DFT results

At the GGA-PBE level, Ni shows a bulk modulus of 199 GPa. In the lab, it shows a bulk modulus of 187.6 GPa (0 K).
At the r²SCAN level, La2NP [R-3m] ((0001) biaxial strain, ε = +1%) shows an energy relative to the unstrained cell of 2.436 meV/atom and a mean in-plane stress, positive in tension of 1.715 GPa.
At the GGA-PBE level, GaB3N2P2 [P3m1] shows a theoretical smallest direct gap of 0.587 eV.
At the LDA level, HfTiSe4 [C2/m] ((001) biaxial strain, ε = -2.25%) shows a density of states within about 0.2 eV of the Fermi level of 0.218 states/eV per atom.
At the GGA-PBE level, Sr2TiRuO6 [P4/mmm] shows a lattice constant a of 3.931 Å, a lattice constant c of 7.948 Å, a density of 5.680 g/cm³ and a mean distance to the nearest neighbour of 2.123 Å.
According to EAM (force field), Fe2Co3 [I4/mmm] has a volume of 11.3 Å³/atom.
According to GGA-PBEsol, ErHf [P-6m2] has a theoretical band gap of 0.00 eV.
According to LDA, Li2NbPO6 [R3] (remark: doubtful) has a hole mass (harmonic mean over directions) of 2.893 m_e.